Calculated properties

Compound	Space group	System	lab value	Method	Remark	Result
BaCa3Se4	P4/mmm	(110) surface, 9.2 Å film	-	rev-vdW-DF2	-	E_vac − E_VBM 4.54 eV
Mg3 Se2 Te1	Cc	(010)-oriented surface, 19.4 Å film	-	HSE	-	calculated energy gap 3.32 eV
iron tetraphosphide	-	(110) surface slab, about 9 Å thick, with Sb for the outermost P	-	HSE12	-	E_vac − E_VBM 5.10 eV
Ca1 Rb2 Se4 Zn2	C2/m	-	-	LDA	-	calculated direct gap E_g,dir 1.496 eV
RhBiS2	R-3m	Se substituting for S, 1 in 14	-	optPBE-vdW	-	substitution energy E_sub 0.42 eV
Y5SnS4	I4/m	C substituting for S, 1 in 12	-	GGA-PBEsol	doubtful	substitution energy E_sub 3.20 eV
mercury selenide	Cmc21	-	HgSe (zincblende, F-43m): bulk modulus = 51.7 GPa	vdW-DF2	-	K_0 33 GPa
Au3 Ga1 Mg4	P4/mmm	-	-	GGA-PBEsol	-	ΔE_f -0.48 eV atom⁻¹
Br6 Cs2 Mn1 Sr1	P-3m1	neutral Va_{Br} defect, 30-atom cell, from the pure elements	-	r²SCAN	doubtful: the run may have ended in a false, metastable or unconverged electronic or spin state	formation energy E_f 4.30 eV
cuprous oxide	Cmcm	(100)-oriented surface, 7.4 Å film	Cu2O (cuprite, Pn-3m): electron affinity = 3.1 eV (300 K, approximate)	r2SCAN+D4	-	electron affinity χ 4.18 eV
VRh	P4/mmm	(110) surface, 9.5 Å film	-	r2SCAN+rVV10	-	surface formation energy 3.09 J/m²
Ti5In2Bi	I4/mmm	Tl substituting for In, 1 in 8	-	r²SCAN	-	substitution energy E_sub 0.64 eV
F3 O1 W1	Cmcm	atomically thin sheet, 1 layer	-	rVV10	-	energy of cleavage 0.40 J/m²
ordered Mg0.4Cd0.2Zn0.4Se	I-4m2	(100)-oriented surface, 8.2 Å film	-	r2SCAN+D4	-	electron affinity χ 3.65 eV
Cd1 Sn2 Te3	I4/mmm	neutral Te_{Sn} defect, 30-atom cell	-	r²SCAN	-	average DOS within approximately ±0.4 eV of the Fermi level 0.212 states/eV per atom
S8 Zr5	C2/m	neutral Va_{Zr} defect (site 1 of 3), 26-atom cell	-	WC	-	average DOS within approximately ±0.4 eV of the Fermi level 0.374 states/eV per atom
Nb2CuZn3	P63/mmc	(10-10) surface, 4.3 Å film	-	HSE	doubtful: it includes the strain energy of another functional's geometry	surface formation energy 1.79 J/m²
cubic cesium cadmium chloride	Pm-3m	neutral Va_{Cs} defect, 40-atom cell	-	GGA-PBEsol	doubtful	net spin magnetic moment per cell 0.996 Bohr magnetons
In3Ga5Sb8	Pmm2	neutral Sb vacancy (site 1 of 6), 32-atom cell, from the pure elements	-	HSE	doubtful: it includes the strain energy of another functional's geometry	formation energy E_f 3.42 eV
Cd2 S2 Te1 Zn1	Imm2	-	-	GGA-PBEsol	-	lowest optical phonon frequency at Γ (imaginary shown as negative) 43.14 cm^-1
Ta4N5	I4/m	-	-	HSE	-	average DOS within approximately ±0.4 eV of the Fermi level 0.149 states/eV per atom
zirconium diselenide	P63mc	-	ZrSe2 (1T, P-3m1): band gap = 1.2 eV	CAM-B3LYP	-	calculated maximum gap around the Fermi energy 3.719 eV; calculated ε(lowest unoccupied) − ε(highest occupied) 3.719 eV
Cd3 Se7 Zn4	R3	neutral Va_{Cd} defect, 42-atom cell, from the pure elements	-	r²SCAN	doubtful	formation energy E_f 3.59 eV
MoCoPt14	P4/mmm	neutral Co-on-Pt antisite (site 2 of 5), 32-atom cell	-	GGA-PBEsol	-	average DOS within approximately ±0.4 eV of the Fermi level 1.260 states/eV per atom; spin polarization near the Fermi level -17.22 %; net spin magnetic moment per cell 9.366 Bohr magnetons; largest local spin magnetic moment μ_spin 2.088 Bohr magnetons
CsF2	-	(001) film, about 11 Å thick, with Cl for the outermost F	-	GGA-PBEsol	-	electron work function 6.27 eV
P3 Y2 Zr1	I4/mmm	neutral P_{i} defect, 30-atom cell	-	HSE	-	average DOS within approximately ±0.4 eV of the Fermi level 0.191 states/eV per atom
Cu1 Hf1 Ti1	I4mm	(110)-oriented surface, 4.3 Å film	-	GGA-PBEsol	-	calculated energy gap 0.00 eV
Cu1 Pd8 Si2	Immm	(001)-oriented surface, 17.1 Å film	-	r²SCAN	-	average distance from each atom to its closest neighbor 2.506 Å; film thickness measured between the outermost atomic centers 15.43 Å; minimum nearest-neighbour distance 2.377 Å
PbO	P4/nmm	Rh substituting for Pb, 1 in 16	-	r2SCAN+rVV10	-	net spin magnetic moment per cell 1 Bohr magnetons; largest local spin magnetic moment μ_spin 0.854 Bohr magnetons
Au3 C6 Cs1 K2	C2/m	-	-	GGA-PBEsol	doubtful: it relaxed to a cell whose proportions differ from the given one's by over 8%	mean atomic volume 25.4 A^3/atom
InGaAsSb	Pmm2	neutral In-on-Ga antisite (site 3 of 3), 24-atom cell, from the pure elements	-	GGA-PBEsol	-	formation energy E_f 0.13 eV
Mg1 Mo1 Zr2	P4/mmm	neutral Va_{Mg} defect, 32-atom cell	-	HSE	-	average DOS within approximately ±0.4 eV of the Fermi level 0.715 states/eV per atom